LDA predicts that rhombohedral Sc4In3N7 [R3m, #160] (-4.5% uniaxial deformation along [0001], cell otherwise fixed) has a calculated E_g (direct) of 1.389 eV.

r²SCAN+D3(BJ) gives tetragonal Ti2Rh2AsP [P-4m2, #115] a calculated E_g (direct) of 1.032 eV.

HSE06 gives monoclinic Na2AcLaSe4 [P2/m, #10] a calculated E_g (direct) of 3.049 eV.

As measured, InTe (tetragonal TlSe-type, I4/mcm) has a band gap of 0.4 eV (77 K, scanning tunnelling spectroscopy). TASK gives InTe [R-3m] a calculated E_g (direct) of 1.242 eV.

PBEsol predicts that AgCNS [C2/c] (at 12 GPa) has a calculated E_g (direct) of 1.901 eV.

PBEsol gives Ca3S2Te [P-3m1] (-1.5% biaxial strain in the (0001) plane) a calculated E_g (direct) of 1.757 eV.

HSE06+D3(BJ) gives HfTi2S6 [P-31m] a calculated E_g (direct) of 1.433 eV.

HISS predicts that Al2In2PAsSb2 [Cm] (-1% uniaxial strain along [100]) has a calculated E_g (direct) of 0.822 eV, an E_strained − E_unstrained of 0.956 meV atom⁻¹ and a tension-positive uniaxial stress of -1.111 GPa.

LMBJ gives orthorhombic CsAuHgTe2 [Cmme, #67] a calculated E_g (direct) of 1.678 eV.

HSE06 predicts that trigonal CsCu3S2 [P-3m1, #164] has a calculated E_g (direct) of 2.916 eV.

HISS gives monoclinic Mo3WO12 [Cm, #8] (under biaxial strain of -1.2% in the (001) plane) a calculated E_g (direct) of 2.668 eV.

HSE06 gives trigonal Sc2InN3 [P-3m1, #164] (+0.5% uniaxial deformation along [0001]) a calculated E_g (direct) of 3.299 eV.

DD-RSH-CAM predicts that orthorhombic CsMgCuSe2 [Cmme, #67] has a calculated E_g (direct) of 4.494 eV.

Experiment gives Cd0.5Zn0.5S0.5Se0.5 (wurtzite, P63mc) a band gap of 2.43 eV (film, 300 K, optical transmission). PBE0 gives orthorhombic CdZnSSe [Pmm2, #25] a calculated E_g (direct) of 2.667 eV.

HSE06 gives monoclinic aluminium niobate [C2/m, #12] (under biaxial strain of -1% in the (001) plane) a calculated E_g (direct) of 5.380 eV.

In the lab, Al0.5In0.5N (alloy, wurtzite, P63mc) shows an optical gap of 2.56 eV (film, sputtered on sapphire, degenerate n-type 10^20-10^21 cm-3, Burstein-Moss shifted). GW (G₀W₀@HSE06) predicts that rhombohedral InAlN2 [R3m, #160] has a calculated E_g (direct) of 2.281 eV.